{"compound": "Si2GeSn", "space_group": "R3m", "system": "[1-100] axis strained uniaxially by +1.6%", "method": "rSCAN", "energy relative to the unstrained cell [meV/atom]": 2.321, "uniaxial stress, positive in tension [GPa]": 1.858}
{"compound": "Cs2AuInI6", "space_group": "P4/mmm", "method": "DFT (PBEsol)", "density of states within about 0.2 eV of the Fermi level [states/eV per atom]": 0.112}
{"compound": "Hf2CP", "space_group": "R-3m", "method": "DFT (PBEsol)", "volume [Å³/atom]": 14.8}
{"compound": "RuNiCu", "space_group": "P3m1", "system": "same cell size and shape as CoNiCu", "method": "DFT-LDA", "computed band gap [eV]": 0.00}
{"compound": "AlB3N4", "space_group": "Imm2", "method": "r2SCAN+D3(BJ)", "lattice constant a [Å]": 2.629, "lattice constant b [Å]": 13.44, "lattice constant c [Å]": 4.685, "density [g/cm³]": 2.317, "mean distance to the nearest neighbour [Å]": 1.494, "shortest distance from Al to its first shell of neighbours [Å]": 1.650}
{"compound": "Mg2SSe", "space_group": "P-4m2", "method": "r2SCAN+D3(BJ)-ATM", "formation energy [eV/atom]": -1.58}
{"compound": "B2 CuZr", "system": "biaxial ε∥ = +2%, (111) plane", "method": "r2SCAN meta-GGA", "mean Fermi velocity [10⁵ m/s]": 2.861}
{"compound": "HfTiO4 (hafnium titanate)", "space_group": "Pmn21", "system": "biaxial ε∥ = -1.2%, (010) plane", "method": "DFT-LDA", "computed band gap [eV]": 3.38, "experiment": "HfTiO4 (orthorhombic, Pbcn): optical gap = 3.42 eV (film, annealed, indirect allowed transition, XPS Hf:Ti 0.38:0.62, optical absorption)"}
{"compound": "body-centered cubic molybdenum", "method": "EAM (force field)", "bulk modulus [GPa]": 261, "experiment": "bulk modulus = 259.77 GPa (cubic, 298 K)"}
{"compound": "Ga2AlBAs4", "space_group": "Cm", "method": "r2SCAN meta-GGA", "formation energy [eV/atom]": -0.29}
{"compound": "L12 Pt3Ge", "space_group": "Pm-3m", "method": "SCAN", "density of states within about 0.2 eV of the Fermi level [states/eV per atom]": 0.370, "mean Fermi velocity [10⁵ m/s]": 3.497}
{"compound": "Mg2HfTiO6", "space_group": "Pmm2", "method": "r2SCAN meta-GGA", "remark": "doubtful", "hole mass (harmonic mean over directions) [m_e]": 1.671}
{"compound": "NiCu2Zn", "space_group": "P4/mmm", "system": "[110] axis strained uniaxially by +1.6%", "method": "DFT-LDA", "density of states within about 0.2 eV of the Fermi level [states/eV per atom]": 0.261, "mean Fermi velocity [10⁵ m/s]": 6.774, "energy relative to the unstrained cell [meV/atom]": 1.705, "uniaxial stress, positive in tension [GPa]": 3.126}
{"compound": "Li2PbAl", "space_group": "P4/mmm", "method": "DFT (PBE)", "remark": "doubtful", "lattice constant a [Å]": 4.751, "lattice constant c [Å]": 3.389}
{"compound": "Tl3AsS3", "space_group": "R3m", "method": "DFT (PBEsol)", "formation energy [eV/atom]": -0.29}
{"compound": "WMoSi4", "space_group": "Cmmm", "method": "DFT (PBE)", "volume [Å³/atom]": 13.6}
{"compound": "W3CrO12", "space_group": "Pmm2", "method": "SevenNet-l3i5 (machine-learned potential)", "lowest optical phonon at the zone centre (negative if imaginary) [cm⁻¹]": -138.2}
{"compound": "TaNbO5", "space_group": "P2/m", "system": "biaxial ε∥ = -2.4%, (001) plane", "method": "HSE06@PBE", "computed smallest direct gap [eV]": 4.782}
{"compound": "SnCdSeTe", "space_group": "R3m", "system": "same cell size and shape as SnZnSeTe", "method": "DFT-LDA", "density of states within about 0.2 eV of the Fermi level [states/eV per atom]": 0.225, "mean Fermi velocity [10⁵ m/s]": 6.357}
{"compound": "Mn3AgZn4", "space_group": "Cmmm", "method": "SevenNet-l3i5 (machine-learned potential)", "lowest optical phonon at the zone centre (negative if imaginary) [cm⁻¹]": 70.67}
{"compound": "In2GaSb3", "space_group": "Imm2", "system": "[100] axis strained by +3.6%, remaining dimensions unchanged", "method": "PET-OMat-S (machine-learned potential)", "remark": "without LO-TO splitting", "highest zone-center phonon frequency [cm-1]": 184}
{"compound": "CuMnSb", "space_group": "I-4m2", "system": "biaxial ε∥ = -1%, (100) plane", "method": "rev-vdW-DF2", "net magnetic moment [μB/atom]": 0.00}
{"compound": "monoclinic ZrO2", "space_group": "P21/c", "system": "+2% uniaxial strain along [001]", "method": "DFT (PBEsol)", "volume [Å³/atom]": 11.8, "experiment": "unstrained ZrO2 (P21/c): volume = 11.72 Å³/atom (diffraction)"}
{"compound": "ScGaO3", "space_group": "R3c", "method": "revPBE", "volume [Å³/atom]": 11.2}